Computed values

| compound | space group | system | measured | theory | remark | result |
|---|---|---|---|---|---|---|
| Ga2NP | P3m1 | on the lattice of Al2NP | - | PET-OMAD-S (machine-learned potential) | - | shear modulus (Hill average) 53.71 GPa; Young's modulus (Hill average) 141.0 GPa; elastic constant C11 188.3 GPa; elastic constant C12 85.60 GPa; elastic constant C13 81.25 GPa; elastic constant C33 266.4 GPa |
| In3AlGa2As6 | P31m, no. 157 | - | - | GGA-PBEsol | - | shear modulus (Hill average) 31.21 GPa; Young's modulus (Hill average) 79.92 GPa; elastic constant C11 104.3 GPa; elastic constant C12 42.81 GPa; elastic constant C13 31.23 GPa; elastic constant C33 127.5 GPa |
| AsGaSc2N4 | Pm, no. 6 | - | - | MACE-MPA-0 (machine-learned potential) | - | shear modulus (Hill average) 31.65 GPa; Young's modulus (Hill average) 83.66 GPa; Poisson's ratio (Hill average) 0.322; longitudinal speed of sound in a polycrystal 5.207 km/s; transverse speed of sound in a polycrystal 2.670 km/s; elastic Debye temperature 373.1 K |
| rock-salt gallium phosphide | - | - | GaP (F-43m): shear modulus 56.5 GPa, Young's modulus 139 GPa (polycrystal, 298 K) | GFN1-xTB (tight binding) | - | shear modulus (Hill average) 36.44 GPa; Young's modulus (Hill average) 94.98 GPa; energy relative to the Pa-3 structure 180.3 meV/atom |
| RuCoPdSi6 | I4mm, no. 107 | - | - | PET-OMat-S (machine-learned potential) | - | shear modulus (Hill average) 33.74 GPa; Young's modulus (Hill average) 93.89 GPa; elastic constant C11 186.5 GPa; elastic constant C12 102.9 GPa; elastic constant C13 136.2 GPa; elastic constant C33 175.4 GPa |
| Mg4GeSiO8 | P3m1 | - | - | SevenNet-l3i5 (machine-learned potential) | - | shear modulus (Hill average) 59.92 GPa; Young's modulus (Hill average) 152.5 GPa; elastic constant C11 163.5 GPa; elastic constant C12 75.30 GPa; elastic constant C13 60.70 GPa; elastic constant C33 314.8 GPa |
| Sc2YAlN4 | P4/mmm, no. 123 | - | - | PET-OMAD-S (machine-learned potential) | - | shear modulus (Hill average) 142.9 GPa; Young's modulus (Hill average) 340.6 GPa; elastic constant C11 384.0 GPa; elastic constant C12 62.16 GPa; elastic constant C13 92.80 GPa; elastic constant C33 397.7 GPa |
| zinc-blende InSb | F-43m | - | shear modulus 22.1 GPa (isotropic average of measured elastic constants), Young's modulus 61.9 GPa (zincblende, isotropic polycrystal average), C11 67.2 GPa (ZnS type, single crystal, adiabatic), C12 37.4 GPa (cubic), C44 30.2 GPa (ZnS type, single crystal, adiabatic), Poisson's ratio 0.298 (isotropic average of measured elastic constants) | PBEsol+D3(BJ) | - | shear modulus (Hill average) 21.41 GPa; Young's modulus (Hill average) 55.68 GPa; elastic constant C11 65.55 GPa; elastic constant C12 36.89 GPa; elastic constant C44 28.03 GPa; Poisson's ratio (Hill average) 0.300 |
| PbSnSSe | R3m, no. 160 | - | - | PET-OMAD-S (machine-learned potential) | - | shear modulus (Hill average) 24.40 GPa; Young's modulus (Hill average) 63.31 GPa; highest zone-centre vibration of the computed cell 182.0 cm⁻¹; energy relative to the P2/m order -9.397 meV/atom |
| CaCdI4 | P2/m, no. 10 | - | - | PBE+D4 | - | shear modulus (Hill average) 8.24 GPa; Young's modulus (Hill average) 21.08 GPa; Poisson's ratio (Hill average) 0.278 |
| gallium arsenide | - | - | shear modulus 46.6 GPa, Young's modulus 116 GPa, C11 118.8 GPa (zinc blende), C12 53.5 GPa (zincblende), C44 59.4 GPa (zinc blende) | r²SCAN | - | shear modulus (Hill average) 46.12 GPa; Young's modulus (Hill average) 114.2 GPa; elastic constant C11 116.0 GPa; elastic constant C12 50.88 GPa; elastic constant C44 58.22 GPa |
| SrSc2ZrO6 | Pmc2_1, no. 26 | - | - | rigid-ion Morse (force field) | - | shear modulus (Hill average) 83.17 GPa; Young's modulus (Hill average) 216.4 GPa; Poisson's ratio (Hill average) 0.301; longitudinal speed of sound in a polycrystal 7.685 km/s; transverse speed of sound in a polycrystal 4.100 km/s; elastic Debye temperature 591.7 K |
| rhombohedral CsGeBr3 | R3m | - | - | PBEsol+D3 | doubtful: this method may have relaxed the cell to another structure than the given one | shear modulus (Hill average) 18.09 GPa; Young's modulus (Hill average) 45.62 GPa; elastic constant C11 54.52 GPa; elastic constant C12 17.93 GPa; elastic constant C13 22.94 GPa |
| ordered Sn0.25Ge0.25Si0.5O2 | P2/m, no. 10 | - | - | SevenNet-0 (machine-learned potential) | - | shear modulus (Hill average) 128.2 GPa; Young's modulus (Hill average) 327.0 GPa; highest zone-centre vibration of the computed cell 892.6 cm⁻¹; energy relative to the Pmmm order -21.53 meV/atom |
| CoCu | P-6m2, no. 187 | - | - | EAM (force field) | - | shear modulus (Hill average) 60.97 GPa; Young's modulus (Hill average) 159.9 GPa; elastic constant C11 236.2 GPa; elastic constant C12 120.5 GPa; elastic constant C13 71.93 GPa; elastic constant C33 267.9 GPa |
| GeSSe | P3m1, no. 156 | - | - | optB88-vdW | - | shear modulus (Hill average) 17.25 GPa; Young's modulus (Hill average) 44.40 GPa; elastic constant C11 103.2 GPa; elastic constant C12 40.86 GPa; elastic constant C13 16.94 GPa; elastic constant C33 28.93 GPa |
| GeSi5 | P3m1, no. 156 | - | - | GFN1-xTB (tight binding) | - | shear modulus (Hill average) 44.38 GPa; Young's modulus (Hill average) 113.0 GPa; elastic constant C11 149.2 GPa; elastic constant C12 53.86 GPa; elastic constant C13 46.14 GPa; elastic constant C33 156.5 GPa |
| manganese silicon nitride | Cm, no. 8 | - | - | MACE-MPA-0 (machine-learned potential) | - | shear modulus (Hill average) 88.05 GPa; Young's modulus (Hill average) 216.4 GPa; Poisson's ratio (Hill average) 0.229; longitudinal speed of sound in a polycrystal 7.518 km/s; transverse speed of sound in a polycrystal 4.459 km/s; elastic Debye temperature 673.4 K |
| Sc4IrPtGa2 | R-3m, no. 166 | - | - | PET-OMat-S (machine-learned potential) | - | shear modulus (Hill average) 38.95 GPa; Young's modulus (Hill average) 104.6 GPa; elastic constant C11 172.2 GPa; elastic constant C12 84.98 GPa; elastic constant C13 75.67 GPa; elastic constant C33 183.9 GPa |
| YSc2F9 | Cmmm, no. 65 | - | - | PET-MAD-S 1.6 (machine-learned potential) | - | shear modulus (Hill average) 36.32 GPa; Young's modulus (Hill average) 95.89 GPa; Poisson's ratio (Hill average) 0.320; longitudinal speed of sound in a polycrystal 7.098 km/s; transverse speed of sound in a polycrystal 3.652 km/s; elastic Debye temperature 466.6 K |
| Pt3PdGe2Si2 | Pm, no. 6 | - | - | PET-OMAD-S (machine-learned potential) | - | shear modulus (Hill average) 59.35 GPa; Young's modulus (Hill average) 159.1 GPa; Poisson's ratio (Hill average) 0.341; longitudinal speed of sound in a polycrystal 4.522 km/s; transverse speed of sound in a polycrystal 2.224 km/s; elastic Debye temperature 298.5 K |
| SiGe | P-6m2 | - | - | MACE-MPA-0 (machine-learned potential) | - | shear modulus (Hill average) 46.69 GPa; Young's modulus (Hill average) 117.8 GPa; elastic constant C11 146.1 GPa; elastic constant C12 55.52 GPa; elastic constant C13 41.01 GPa; elastic constant C33 175.1 GPa |
| Cd2ZnS3 | P3m1, no. 156 | on the lattice of Cd2ZnSe3 | - | Stillinger-Weber (force field) | - | shear modulus (Hill average) 35.77 GPa; Young's modulus (Hill average) 86.24 GPa; elastic constant C11 103.1 GPa; elastic constant C12 26.22 GPa; elastic constant C13 20.36 GPa; elastic constant C33 99.63 GPa |
| InSnO3Br | Pmmm, no. 47 | - | - | MACE-MPA-0 (machine-learned potential) | - | shear modulus (Hill average) 48.37 GPa; Young's modulus (Hill average) 124.5 GPa |
| ordered Sc0.75In0.25N | P4/mmm, no. 123 | - | - | RPBE | - | shear modulus (Hill average) 120.9 GPa; Young's modulus (Hill average) 293.1 GPa; elastic constant C11 355.3 GPa; elastic constant C12 47.58 GPa; elastic constant C13 107.0 GPa |
| ordered CdS0.5Se0.5 | P3m1, no. 156 | on the lattice of Hg2SSe | - | MACE-MPA-0 (machine-learned potential) | - | shear modulus (Hill average) 14.52 GPa; Young's modulus (Hill average) 38.68 GPa; elastic constant C11 57.34 GPa; elastic constant C12 30.81 GPa; elastic constant C13 24.31 GPa; elastic constant C33 72.18 GPa |
| ordered Mg0.5Zn0.5O | R-3m, no. 166 | - | - | MACE-MPA-0 (machine-learned potential) | - | shear modulus (Hill average) 76.31 GPa; Young's modulus (Hill average) 197.6 GPa; energy relative to the Pmn21 structure 34.44 meV/atom |
| Pd3Sn | Pm-3m, no. 221 | on the lattice of Ti3Sn | - | GGA-PBE | doubtful: differences from other cells or methods may come from unequal k-meshes, smearings or other settings | shear modulus (Hill average) 36.93 GPa; Young's modulus (Hill average) 96.84 GPa; elastic constant C11 127.0 GPa; elastic constant C12 64.67 GPa; elastic constant C44 41.38 GPa; Poisson's ratio (Hill average) 0.311 |
| Mg4Ta2Se9 | P-3c1, no. 165 | - | - | MACE-MPA-0 (machine-learned potential) | - | shear modulus (Hill average) 15.36 GPa; Young's modulus (Hill average) 41.83 GPa; elastic constant C11 79.57 GPa; elastic constant C12 39.27 GPa; elastic constant C13 32.07 GPa; elastic constant C33 85.82 GPa |
| ZnGeN2 | R3m | - | - | PET-OMAD-S+D3(BJ) (machine-learned potential) | - | shear modulus (Hill average) 78.76 GPa; Young's modulus (Hill average) 204.2 GPa; elastic constant C11 291.9 GPa; elastic constant C12 117.8 GPa; elastic constant C13 89.45 GPa; elastic constant C33 324.3 GPa |
| ordered Mg0.75Zn0.25Se | C2/m, no. 12 | - | - | GGA-PBEsol | - | shear modulus (Hill average) 42.31 GPa; Young's modulus (Hill average) 105.3 GPa; Poisson's ratio (Hill average) 0.245; longitudinal speed of sound in a polycrystal 5.127 km/s; transverse speed of sound in a polycrystal 2.980 km/s |
| HfSnS2Se2 | C2 | - | - | PET-OMat-S (machine-learned potential) | - | shear modulus (Hill average) 6.78 GPa; Young's modulus (Hill average) 16.28 GPa; Poisson's ratio (Hill average) 0.201; longitudinal speed of sound in a polycrystal 2.038 km/s; transverse speed of sound in a polycrystal 1.246 km/s; elastic Debye temperature 127.8 K |